Computed values

At the GGA-PBE level, Si2TeS3 [No. 5] shows an average volume per atom of 26.5 Å3/atom. Measurements on PdSb2 (Pa-3) find a volume of 22.45 Å³/atom (diffraction). According to PET-OMat-S (machine-learned potential), pyrite-type PdSb2 has an average volume per atom of 23.6 Å3/atom. As measured, In2O3 (R-3c) has a volume of 12.61 Å³/atom (diffraction). According to CHGNet 0.3.0 (machine-learned potential), corundum-type In2O3 [R-3c] has an average volume per atom of 13.3 Å3/atom. At the GGA-PBE level, Si2GeN4 [P21/m] shows an average volume per atom of 11.4 Å3/atom. According to GGA-PBEsol, NbWMo [No. 42] has an average volume per atom of 16.1 Å3/atom. At the PET-OMat-S (machine-learned potential) level, AuGaAl [No. 216] shows an average volume per atom of 19.0 Å3/atom. At the GGA-PBE level, Ni2Ge [No. 62] shows an average volume per atom of 12.0 Å3/atom. Experimentally, TiSi2 (Fddd) has a volume of 14.14 Å³/atom (diffraction). According to GGA-PBEsol, C54 TiSi2 [Fddd] has an average volume per atom of 13.8 Å3/atom. According to SevenNet-l3i5 (machine-learned potential), Ge2STe [No. 8] has an average volume per atom of 25.0 Å3/atom. At the PET-OMat-S+D3(BJ) (machine-learned potential) level, Sn3S4Se2 [No. 8] shows an average volume per atom of 23.8 Å3/atom. According to rev-vdW-DF2, InOBr [No. 59] has an average volume per atom of 22.1 Å3/atom. At the GGA-PBE level, Sc2InAlN4 [No. 12] shows an average volume per atom of 11.1 Å3/atom.